Computed values

Crystal & Symmetry & Case & Theory & Atomic volume [Å³/atom] & experiment \\
\hline
β-NiZn & Pm3̄m & - & r2SCAN & 11.6 & volume = 12.30 Å³/atom (diffraction) \\
ZrTa9Si6 & Amm2 & no spin & r2SCAN & 16.2 & - \\
Hf₂NiGe₂ & C2/m & - & r2SCAN & 16.3 & - \\
Bi₈MoAs₇S₂₄ & P1 & - & r2SCAN+rVV10 & 23.7 & - \\
pilsenite (Bi4Te3) & R-3m & - & r2SCAN+rVV10 & 34.6 & volume = 34.22 Å³/atom (diffraction) \\
Gd₇YV₈F₄₈ & Fm3̄m & - & r2SCAN+U & 17.9 & - \\
Ti₄SiN₂ & P6₃/mmc & - & r2SCAN & 12.4 & - \\
SrIr₄Bi₁₂ & Im3̄ & - & r2SCAN+rVV10 & 27.4 & - \\